DFT results

## germanium(IV) selenide (GeSe₂), neutral Se-site vacancy in a sheet, cell size N_atoms = 36
PBE results
work function Φ: 5.08 eV

## ZrSn2Se6 (space group C2/m), sheet, 1 layer
HSE03 results
calculated band-gap energy: 0.77 eV

## Pd₅InP (space group P4/mmm, no. 123)
WC results
electronic density of states near the Fermi level (within about 0.4 eV): 0.227 states/eV per atom

## Cs₂GeCS (space group P6̄m2, no. 187)
PET-OMAD-S (machine-learned potential) results
Voigt–Reuss–Hill shear modulus: 17.33 GPa
Hill-averaged Young's modulus: 44.08 GPa
elastic modulus C11: 79.95 GPa
elastic modulus C12: 23.24 GPa
elastic modulus C13: 3.12 GPa
elastic modulus C33: 73.87 GPa

## Mg3ZnO4 (space group R-3m), (11-20) surface, 4.5 Å film
PBE+D3(BJ) results
electron affinity (EA): 3.36 eV

## (112̄0)-oriented ordered LiCd₀.₅Zn₀.₅P surface (space group R3m, no. 160), film thickness 8.4 Å
MACE-MPA-0 (machine-learned potential) results
E_surf: 0.53 J/m2

## (101̄0)-oriented InAlO₃ surface (space group P6₃/mmc, no. 194), film thickness 11.3 Å
PBE+D3 results
IP: 5.54 eV

## Ge₂Sc₂S₅ (space group P3̄m1, no. 164), nanosheet, 1 monolayer
AM05 results
electron affinity (EA): 4.97 eV

## YSi₂NbO₈ (space group I4̄, no. 82), substitutional F impurity at the O site (site 1 of 2), 1/16 substitution
PBEsol results
remark: doubtful
total spin moment ms of the cell: 1 μB

## (112̄0)-oriented ordered Mg₀.₅Zn₀.₅O surface (space group P3m1, no. 156), film thickness 4.9 Å
PBEsol results
IP: 5.74 eV

## barium ferroniobate (Ba₂FeNbO₆) (space group P4/mmm, no. 123), substitutional Pb impurity at the Ba site, 1/6 substitution
r2SCAN+rVV10 results
remark: not the ground state
electronic density of states near the Fermi level (within about 0.4 eV): 0.108 states/eV per atom
spin polarisation near the Fermi level: -35.86 %
total spin moment ms of the cell: 14.28 μB
largest local spin magnetic moment μ_spin: 3.796 μB

## Hf₂ZrMoC₄ (space group C2/m, no. 12)
PBEsol results
electronic density of states near the Fermi level (within about 0.2 eV): 0.355 states/eV per atom

## NaLuO2 (space group I41/amd), (001) surface, 7.5 Å film
vdW-DF-C09 results
remark: doubtful: it includes the strain energy of another functional's geometry
E_surf: 1.12 J/m2

## Sn3Ge3N8 (space group R-3m), Al substituting for Ge (4-fold site), 1 in 6
r2SCAN results
remark: doubtful
total spin moment ms of the cell: 0.000 μB
largest local spin magnetic moment μ_spin: 0.000 μB

## Y2O3 (space group Pccn), (010) surface, 18.2 Å film
PBEsol results
E_surf: 0.73 J/m2
observed: Y2O3 (cubic, Ia-3): mean surface energy 1.66 J/m² (surface enthalpy)

## (0001)-oriented Li₂MnO₂ surface (space group P3̄m1, no. 164), film thickness 15.7 Å
PBEsol results
remark: doubtful
electron affinity (EA): 1.58 eV

## (010)-oriented FeNiB₂ surface (space group Pmc2₁, no. 26), film thickness 11.8 Å
PBE results
remark: doubtful
mean nearest-neighbor separation: 1.935 Å
z_max − z_min of the slab's atomic positions: 10.60 Å
shortest interatomic distance d_min: 1.699 Å

## GaAlNAs (space group P3m1, no. 156), neutral N-site vacancy, cell size N_atoms = 36
PBEsol results
mean radial shift ⟨Δr⟩ of the defect's first neighbours (negative if inward): -0.158 Å
maximum atomic displacement in the host lattice: 0.914 Å

## nickeline (NiAs) (space group P63/mmc)
SevenNet-0 (machine-learned potential) results
V/N: 14.4 Å3/atom
observed: volume 14.07 Å³/atom (diffraction)

## Sr (space group Fm-3m), Ca substituting for Sr, 1 in 27
LDA results
remark: doubtful: it includes the strain energy of another functional's geometry
substitution energy E_sub: 0.06 eV

## ordered Mg₀.₂₅Hg₀.₂₅Zn₀.₅Te (space group P4̄m2, no. 115), substitutional vanadium impurity at the Zn site, 1/8 substitution
PBE results
largest local spin magnetic moment μ_spin: 2.423 μB

## GeSi2N4 (space group Pm)
HSE06@PBE results
calculated widest gap in the density of states around EF: 5.280 eV
calculated energy gap between occupied and unoccupied states: 5.280 eV

## ordered GaP₀.₂As₀.₈ (space group Cm, no. 8), neutral Ga-site vacancy (site 2 of 5), relative to the pure elements, supercell of 30 atoms
PET-OMat-S+D3(BJ) (machine-learned potential) results
E_form: 2.95 eV

## AlBN₂, nanosheet
rSCAN results
IP: 5.50 eV